{"formula": "Sn2S3Se", "sg": "Pm", "xc": "PET-OMat-S+D3(BJ) (machine-learned potential)", "volume [Å³ per atom]": 23.5}
{"formula": "AlGa4P2N3", "sg": "Cm", "xc": "SevenNet-0 (machine-learned potential)", "volume [Å³ per atom]": 15.2}
{"formula": "claudetite I (As2O3)", "xc": "PBE+D3(BJ)", "volume [Å³ per atom]": 15.8, "measured": "volume 15.30 Å³/atom (diffraction)"}
{"formula": "Tl2KCsO2", "sg": "P-1", "xc": "DFT-r2SCAN", "volume [Å³ per atom]": 26.6}
{"formula": "corundum-type Ti2O3", "sg": "R-3c", "xc": "RPBE", "volume [Å³ per atom]": 10.8, "measured": "volume 10.44 Å³/atom (diffraction)"}
{"formula": "CdHg2Zn3Se3Te3", "sg": "P31m", "xc": "DFT-r2SCAN", "volume [Å³ per atom]": 28.8}
{"formula": "AuNb", "sg": "Pm-3m", "xc": "DFT-PBE", "volume [Å³ per atom]": 18.2}
{"formula": "K2TeCl6", "sg": "Fm-3m", "xc": "revPBE+D3", "volume [Å³ per atom]": 29.3, "measured": "volume 28.96 Å³/atom (diffraction)"}
{"formula": "NaK2Cs", "sg": "P4/mmm", "xc": "MACE-MPA-0 (machine-learned potential)", "volume [Å³ per atom]": 73.8}
{"formula": "B6As2PSb3", "sg": "P31m", "xc": "DFT-PBE", "volume [Å³ per atom]": 15.8}
{"formula": "Bi5SbNi6", "sg": "R32", "xc": "DFT-PBEsol", "volume [Å³ per atom]": 18.5}
{"formula": "BiCuSeO", "sg": "P4/nmm", "xc": "DFT (LDA)", "volume [Å³ per atom]": 16.4}
{"formula": "InI", "sg": "Cmcm", "xc": "r2SCAN+rVV10+SOC", "volume [Å³ per atom]": 36.0, "measured": "volume 37.35 Å³/atom (diffraction)"}
{"formula": "Be2Na2RbCsF8", "sg": "P3", "xc": "DFT-PBEsol", "volume [Å³ per atom]": 17.0}
{"formula": "tetragonal rutile VO2", "xc": "PET-MAD-S 1.6 (machine-learned potential)", "volume [Å³ per atom]": 9.6, "measured": "volume 9.77 Å³/atom (diffraction)"}
{"formula": "Pd3PtZr4Si3Ge", "sg": "Pm", "xc": "DFT-PBE", "volume [Å³ per atom]": 16.8}
{"formula": "CdHgZnTe3", "sg": "Imm2", "xc": "DFT-PBE", "volume [Å³ per atom]": 34.1}
{"formula": "WZ AlAs", "xc": "PBE+D3(BJ)", "volume [Å³ per atom]": 23.1, "measured": "AlAs (F-43m): volume 22.67 Å³/atom (diffraction)"}
{"formula": "Ta2TiHfO8", "sg": "I4/mmm", "xc": "MACE-MPA-0 (machine-learned potential)", "volume [Å³ per atom]": 10.4}
{"formula": "AlGa2InSc4N8", "sg": "Cm", "xc": "PET-MAD-S 1.6+D3(BJ) (machine-learned potential)", "volume [Å³ per atom]": 10.5}
{"formula": "Zn4TeSe2S", "sg": "P-42m", "xc": "PBEsol+D3(BJ)", "volume [Å³ per atom]": 22.1}
{"formula": "Cr2AgK3O8", "sg": "P-3m1", "xc": "MACE-MPA-0 (machine-learned potential)", "volume [Å³ per atom]": 17.1}
{"formula": "zincblende CdS", "xc": "DFT-PBE", "volume [Å³ per atom]": 25.9, "measured": "volume 24.81 Å³/atom (diffraction)"}
{"formula": "PbSnCa4O8", "sg": "P2/m", "xc": "MACE-MPA-0 (machine-learned potential)", "volume [Å³ per atom]": 13.9}
{"formula": "CuAl2-type NiTa2", "sg": "I4/mcm", "xc": "PET-MAD-S 1.6 (machine-learned potential)", "volume [Å³ per atom]": 15.3, "measured": "volume 15.55 Å³/atom (diffraction)"}
{"formula": "AgTe3", "sg": "Im-3m", "xc": "DFT-PBEsol", "volume [Å³ per atom]": 27.8, "measured": "AgTe3 (R3m): volume 28.44 Å³/atom (diffraction)"}
{"formula": "SrCaSn2O6", "sg": "I-42m", "xc": "MACE-MPA-0 (machine-learned potential)", "volume [Å³ per atom]": 13.3}
{"formula": "Sr2Pd2In", "sg": "C2/c", "xc": "DFT-PBEsol", "volume [Å³ per atom]": 24.9, "measured": "volume 25.54 Å³/atom (diffraction)"}
{"formula": "Al3InGa2P2Sb4", "sg": "C2", "xc": "PET-MAD-S 1.6 (machine-learned potential)", "volume [Å³ per atom]": 26.9}
{"formula": "α-Fe", "xc": "EAM (force field)", "volume [Å³ per atom]": 11.8, "measured": "volume 11.78 Å³/atom (298 K, diffraction)"}
{"formula": "Lu2AlGaO6", "sg": "R3", "xc": "DFT-PBEsol", "volume [Å³ per atom]": 10.5}
{"formula": "HfSi2N4", "sg": "I-42d", "xc": "PET-MAD-S 1.6 (machine-learned potential)", "volume [Å³ per atom]": 10.4}